Computed values

Compound, Space group, experiment, Theory, Remark, Result
RbTi2(PO4)3, R-3c, "a = 8.29, c = 23.53 Å (295 K, diffraction)", HSEsol, -, cell length a 8.289 Å; lattice constant c 23.397 Å
BiTl2P2S7, "C2/c, monoclinic", "volume = 25.30 Å³/atom (175 K, diffraction)", BEEF-vdW, -, atomic volume 28.4 Å^3/atom
Ga4Mn, "Im-3m, cubic", -, optB88-vdW, -, atomic volume 17.6 Å^3/atom
Nb2K4S11, "Pca2_1, orthorhombic", "a = 13.107, b = 7.471, c = 17.966 Å (293 K, diffraction, on the paper's own axes)", revPBE, -, cell length a 13.911 Å; lattice parameter b 7.786 Å; lattice constant c 19.044 Å
FeOCl, Pmmn, -, PBE+U, in its own antiferromagnetic order, net magnetization 0.00 Bohr magnetons per atom
La5Si3, "I4/mcm, tetragonal", -, r²SCANh, -, E_f -0.71 eV/atom
alpha-BeH2, Ibam, -, r²SCAN+D4, -, K_0 28 GPa
AlTi2C MAX phase, -, bulk modulus = 144 GPa (MAX phase), r²SCAN+rVV10, -, K_0 149 GPa
cubic strontium titanium oxide, -, band gap = 3.2 eV (298 K), HSE06 hybrid DFT, -, calculated bandgap energy 3.35 eV
Bi3(TeO6)(BO3), P63, "a = 8.751, c = 5.898 Å (293 K, diffraction)", LAK, -, cell length a 8.881 Å; lattice constant c 5.950 Å
scheelite-type barium molybdate(VI), -, formation enthalpy = -2.691 eV/atom (298 K), r2SCAN meta-GGA, -, E_f -2.76 eV/atom
Td-tungsten(IV) telluride, -, "a = 3.477, b = 6.249, c = 14.018 Å (single crystal, 113 K, single-crystal X-ray diffraction, on the paper's own axes)", B3LYP, it relaxed far from the starting structure, cell length a 3.574 Å; lattice parameter b 6.378 Å; lattice constant c 25.727 Å